α-KHF2 (space group #140)
functional: r2SCAN meta-GGA
heat of formation: -2.43 eV per atom
experiment: formation enthalpy = -927.8 kJ/mol (298.15 K, evaluated thermochemical table)

cubic La4O (space group #221), -1.6% (110) biaxial strain
functional: PET-OMat-S (machine-learned potential)
E_strained − E_unstrained: 3.975 meV atom⁻¹
avg. in-plane stress (+ = tension): -1.431 GPa

AlIn2Se2S2 (space group C2/m)
functional: r2SCAN meta-GGA
heat of formation: -0.72 eV per atom

Sn2CAs4 (space group Aea2)
functional: PET-OMat-S (machine-learned potential)
frequency of the lowest Γ-point optical mode (negative values denote imaginary frequencies): 26.00 cm^-1

In4NP3 (space group R3m), +1% biaxial strain in the (0001) plane
functional: GFN1-xTB (tight binding)
E_strained − E_unstrained: 1.655 meV atom⁻¹
avg. in-plane stress (+ = tension): 1.140 GPa

vacancy-ordered double perovskite SnCs2Br6
functional: DFT (PBEsol)
remark: doubtful
low-frequency dielectric constant: 6.8

orthorhombic Au2K (space group #74)
functional: PET-OMAD-S (machine-learned potential)
heat of formation: -0.10 eV per atom

cubic InNb3 (space group #223), under 3 GPa pressure
functional: PBEsol+DMFT
largest local d moment surviving at long times in the paramagnet: 0.216 Bohr magnetons
largest instantaneous d-electron local moment: 1.752 Bohr magnetons
quasi-particle mass in units of the bare band mass: 1.152

tetragonal BaO2 (space group I4/mmm)
functional: r2SCAN meta-GGA
remark: doubtful: two programs disagree under PBEsol
double refraction (n_e − n_o): 0.070

rhombohedral ordered Mg0.5Hg0.5S (space group #166)
functional: DFT-LDA
volume: 22.9 A^3/atom

tetragonal Au2NbZr5 (space group #115)
functional: HSE06 hybrid DFT
density of states within about 0.2 eV of the Fermi energy: 0.616 states/eV per atom
arithmetic mean of the Voigt and Reuss shear moduli: 73.16 GPa
Hill-averaged Young's modulus: 186.2 GPa
elastic stiffness constant C11: 256.9 GPa
elastic stiffness constant C12: 68.36 GPa
elastic stiffness constant C13: 75.45 GPa

tetragonal TaTiSi (space group #139)
functional: PET-OMAD-S (machine-learned potential)
volume: 16.3 A^3/atom

tetragonal PdNb (space group #129)
functional: DFT (PBEsol)
frequency of the lowest Γ-point optical mode (negative values denote imaginary frequencies): 136.1 cm^-1

cubic AlPt3 (space group #225)
functional: HSE06 hybrid DFT
remark: without LO-TO splitting
highest optical phonon frequency at Γ: 201 cm^-1

LaGe2NbO8 (space group I-4m2)
functional: r2SCAN meta-GGA
frequency of the lowest Γ-point optical mode (negative values denote imaginary frequencies): 59.58 cm^-1
average κ_L at room temperature: 3.095 W/mK
lattice thermal conductivity perpendicular to the c axis at room temperature: 3.033 W/mK
κ_L,c(300 K): 3.219 W/mK
isotopically pure lattice thermal conductivity κ_pure at room temperature, averaged over x, y and z: 3.100 W/mK

SrPdPt3Ag (space group R3m)
functional: DFT (PBEsol)
K_0: 151 GPa